Calculated properties

PET-OMat-S (machine-learned potential) run on Y₂AsTe in R3̄m finished: Hill-averaged shear modulus GH = 38.66 GPa, Young's modulus (Voigt–Reuss–Hill average) = 97.22 GPa, elastic constant C11 = 116.4 GPa, elastic constant C12 = 34.69 GPa, elastic constant C13 = 48.84 GPa, elastic constant C33 = 103.0 GPa
HSE06 hybrid DFT run on beta-CuCNS in P6₃mc finished: theoretical direct gap Eg,dir = 3.555 eV, harmonic mean of the directional hole effective masses = 0.757 mₑ; vs measured: CuCNS (rhombohedral beta-CuCNS, R3m): smallest direct gap 3.84 eV (film, UV-vis absorption)
mBEEF run on LaNiO6Cl in P312 (remark: not the ground state) finished: magnetic moment = 0.22 μB per atom
DFT-LDA run on RuAs₄ in C222₁ (remark: without LO-TO splitting) finished: highest Γ-point phonon frequency = 305 cm-1
PET-OMAD-S+D3(BJ) (machine-learned potential) run on AsCl₅ in C2/m finished: atomic volume = 24.8 A^3/atom
PET-OMat-S (machine-learned potential) run on PbGe14Si in P3m1 (remark: without LO-TO splitting) finished: highest Γ-point phonon frequency = 366 cm-1
r2SCAN meta-GGA run on LaCuSb₂O₇Cl in P4/mmm finished: electronic DOS in a window of about ±0.4 eV centered on the Fermi energy = 0.112 states/eV per atom, spin polarization around the Fermi energy = -60.11 %, largest single-site spin moment (m_max) = 0.696 μB
OFR2 run on V₅W₂ in R3̄m finished: electronic DOS in a window of about ±0.2 eV centered on the Fermi energy = 1.242 states/eV per atom